{"formula": "AlAs₄Ga₄Sb", "sg": "I4̄m2, no. 119", "xc": "PBEsol", "formation energy from the elements [eV atom⁻¹]": -0.28}
{"formula": "CNbSiTi", "sg": "R3m, no. 160", "xc": "LDA", "remark": "doubtful: it includes the strain energy of another functional's geometry", "formation energy from the elements [eV atom⁻¹]": -0.64}
{"formula": "Y5Co2In4", "sg": "Pbam", "xc": "PBE", "formation energy from the elements [eV atom⁻¹]": -0.45}
{"formula": "Pb4CdSe5", "sg": "I4/mmm", "xc": "LDA", "formation energy from the elements [eV atom⁻¹]": -0.55}
{"formula": "Cr₃MnNbTa", "sg": "R3m, no. 160", "xc": "PBE", "formation energy from the elements [eV atom⁻¹]": -0.10}
{"formula": "hexagonal GST-225", "sg": "P3̄m1, no. 164", "xc": "rev-vdW-DF2", "formation energy from the elements [eV atom⁻¹]": -0.11, "lab value": "formation enthalpy -96.16 kJ/mol (layered tetradymite-like, 298 K, silver-saturated, extrapolated from 455-505 K, EMF of galvanic cells)"}
{"formula": "GeHf₃O₈", "sg": "C2/m, no. 12", "xc": "PBE+rVV10L", "formation energy from the elements [eV atom⁻¹]": -3.09}
{"formula": "CdCs₄F₁₂Ni₃", "sg": "R3̄m, no. 166", "xc": "r2SCAN", "formation energy from the elements [eV atom⁻¹]": -2.65}
{"formula": "GeNiPtSi", "sg": "Pmn2₁, no. 31", "xc": "SevenNet-l3i5 (machine-learned potential)", "formation energy from the elements [eV atom⁻¹]": -0.51}
{"formula": "CPTa₂", "sg": "P6₃/mmc, no. 194", "xc": "r2SCAN", "formation energy from the elements [eV atom⁻¹]": -0.84}
{"formula": "Ge₂NbTi", "sg": "Cmmm, no. 65", "xc": "MACE-MPA-0 (machine-learned potential)", "formation energy from the elements [eV atom⁻¹]": -0.35}
{"formula": "AgInTe₂ (silver indium telluride)", "sg": "R3m, no. 160", "xc": "PBE", "formation energy from the elements [eV atom⁻¹]": -0.24, "lab value": "AgInTe2 (I-42d): formation enthalpy -115 kJ/mol (at 298 K, by electromotive force measurements)"}
{"formula": "YScO3", "sg": "R-3c", "xc": "PBE", "remark": "doubtful: it includes the strain energy of another functional's geometry", "formation energy from the elements [eV atom⁻¹]": -3.46}
{"formula": "AsBInP", "sg": "P3m1, no. 156", "xc": "PBEsol", "formation energy from the elements [eV atom⁻¹]": 0.15}
{"formula": "Ga₂LiRu", "sg": "Fm3̄m, no. 225", "xc": "PBE", "formation energy from the elements [eV atom⁻¹]": -0.33}
{"formula": "Pt₂S₈SnZr", "sg": "C2/m, no. 12", "xc": "PET-OMat-S (machine-learned potential)", "formation energy from the elements [eV atom⁻¹]": -0.61}
{"formula": "Al₂MnNi", "sg": "P4/mmm, no. 123", "xc": "SevenNet-0 (machine-learned potential)", "formation energy from the elements [eV atom⁻¹]": -0.47}
{"formula": "NiPSm", "sg": "P6₃/mmc, no. 194", "xc": "PBE", "formation energy from the elements [eV atom⁻¹]": -1.20}
{"formula": "CdHgI4", "sg": "C2/m", "xc": "PET-MAD-S 1.6+D3(BJ) (machine-learned potential)", "formation energy from the elements [eV atom⁻¹]": -0.76}
{"formula": "BiCdLi", "sg": "F4̄3m, no. 216", "xc": "PBEsol", "formation energy from the elements [eV atom⁻¹]": -0.26}
{"formula": "AlC₃SiTa₅", "sg": "R3m, no. 160", "xc": "PBEsol", "formation energy from the elements [eV atom⁻¹]": -0.60}
{"formula": "Nb₂O₈TaV", "sg": "Cmm2, no. 35", "xc": "PBEsol", "remark": "not the ground state", "formation energy from the elements [eV atom⁻¹]": -2.62}
{"formula": "GaIMnSe₂", "sg": "P2/m, no. 10", "xc": "PBEsol", "formation energy from the elements [eV atom⁻¹]": -0.23}
{"formula": "AlAsGa₃N₃", "sg": "Amm2, no. 38", "xc": "PBE", "formation energy from the elements [eV atom⁻¹]": -0.28}